First-principles data

Zr5TaRu8Ga2 in P2/m (+2.4% biaxial strain in the (100) plane) was studied in PBEsol, where its volume equals 16.3 Å³/atom. Within r2SCAN+rVV10, Pb2Hg2SSe3 in R3m is found to have a volume of 32.2 Å³/atom. Within PBEsol, FePt3Ni12 in P4/mmm (pressure: 8 GPa) is found to have a volume of 11.0 Å³/atom. Within SevenNet-l3i5+D3(BJ) (machine-learned potential), Ge2S3H2 in R-3 (-0.75% (0001) biaxial strain) (remark: doubtful: it relaxed to a cell whose proportions differ from the given one's by over 8%) is found to have a volume of 19.6 Å³/atom. KCaNb2O6 in Cmmm was studied in PBEsol, where its volume equals 12.5 Å³/atom. Within HSE06, Sc5Sb4Se in I4/m is found to have a volume of 24.2 Å³/atom. Within HSE06+D3, ScSiSe3 in P-31m is found to have a volume of 24.9 Å³/atom. AgCd in Pm-3m (+1.5% (001) biaxial strain) was studied in SCAN, where its volume equals 18.4 Å³/atom. As measured, unstrained AgCd (Pm-3m) has a volume of 18.46 Å³/atom (diffraction). Within PBEsol, Mg2ZrTiO6 in P4/mmm is found to have a volume of 12.4 Å³/atom. Within SevenNet-l3i5 (machine-learned potential), W3CP in Cmcm (remark: doubtful: it relaxed to a cell whose proportions differ from the given one's by over 8%) is found to have a volume of 13.0 Å³/atom. KBaAs in P-62m was studied in N12, where its volume equals 34.5 Å³/atom. Within HSE06, Rh4Ni in R-3m (remark: doubtful) is found to have a volume of 13.3 Å³/atom. Within r2SCAN+SOC, HfPd2In in P4/mmm (-0.8% (001) biaxial strain) is found to have a volume of 18.0 Å³/atom. CaRh3Ge2 in P6/mmm (under uniaxial strain of -3% in the [0001] direction) was studied in HSE06, where its volume equals 16.9 Å³/atom. Within MACE-MPA-0 (machine-learned potential), Sc2SnS4 in Cmcm is found to have a volume of 21.5 Å³/atom. Within PBEsol, V4SiSe8 in F-43m is found to have a volume of 19.1 Å³/atom.